First-principles data

* CsCl-type CsBr: revPBE vL 1.92 km/s, transverse sound velocity 1.02 km/s, θD 86.5 K [observed: longitudinal speed of sound 2.464 km/s (CsCl structure, polycrystal, derived from elastic constants and density, VRH average), transverse speed of sound 1.413 km/s (CsCl type, single crystal, 286 K, Hill average of single-crystal constants, ultrasonic pulse), Debye temperature 125 K (from measurements near half the Debye temperature)]
* face-centered cubic Pt: DFT (r2SCAN) vL 3.99 km/s, transverse sound velocity 1.53 km/s, θD 209 K [observed: longitudinal speed of sound 3.96 km/s (298 K), transverse speed of sound 1730 m/s (293 K), Debye temperature 225 K (average value)]
* LuNi2B2C (I4/mmm): DFT (LDA) vL 6.07 km/s, transverse sound velocity 3.02 km/s, θD 462 K [observed: Debye temperature 360 K (calorimetric, specific heat)]
* fluorite CdF2 (Fm-3m): DFT (r2SCAN) vL 4.99 km/s, transverse sound velocity 2.33 km/s, θD 326 K [observed: longitudinal speed of sound 4.829 km/s (fluorite, 295 K, Hill average of single-crystal constants, ultrasonic pulse), transverse speed of sound 2.274 km/s (fluorite, 295 K, Hill average of single-crystal constants, ultrasonic pulse), Debye temperature 337 K (fluorite, from elastic constants)]
* α-La2S3: revPBE vL 4.62 km/s, transverse sound velocity 2.46 km/s, θD 276 K [observed: Debye temperature 317 K (α)]
* pyrochlore Nd2Zr2O7: BEEF-vdW vL 6.65 km/s, transverse sound velocity 3.75 km/s, θD 512 K [observed: Debye temperature 514 K (pyrochlore, powder, calorimetric, heat capacity)]
* bcc V: DFT (PBE) vL 6.06 km/s, transverse sound velocity 2.37 km/s, θD 330 K [observed: longitudinal speed of sound 6000 m/s (bcc), transverse speed of sound 2780 m/s, or 2.78 km/s (bcc), Debye temperature 380 K (compiled low-temperature limit)]
* NaBrO3 (P2_13): r2SCAN+D4 vL 4.22 km/s, transverse sound velocity 2.40 km/s, θD 324 K [observed: longitudinal speed of sound 3.954 km/s (cubic, single crystal, 298 K, Hill average of single-crystal constants, adiabatic, ultrasonic pulse), transverse speed of sound 2.236 km/s (cubic, single crystal, 300 K, Hill average of single-crystal constants, adiabatic, ultrasonic pulse), Debye temperature 247 K]
* 1T-HfTe2 (P-3m1): optB86b-vdW vL 2.66 km/s, transverse sound velocity 1.63 km/s, θD 169 K
* monoclinic Fe4Al13: DFT (PBE) vL 7.58 km/s, transverse sound velocity 4.42 km/s, θD 598 K
* MAX-phase Ti2GeC: vdW-DF3-opt2 vL 7.40 km/s, transverse sound velocity 4.42 km/s, θD 615 K [observed: Debye temperature 625 K (211 MAX phase, calorimetric)]
* olivine Co2SiO4: r2SCAN+rVV10 vL 7.08 km/s, transverse sound velocity 3.64 km/s, θD 554 K [observed: longitudinal speed of sound 7 km/s (300 K, isotropic average from elastic moduli), transverse speed of sound 3.63 km/s (olivine, 298 K, Hill average from measured single-crystal elastic constants, resonance), Debye temperature 551 K (300 K, from elastic constants)]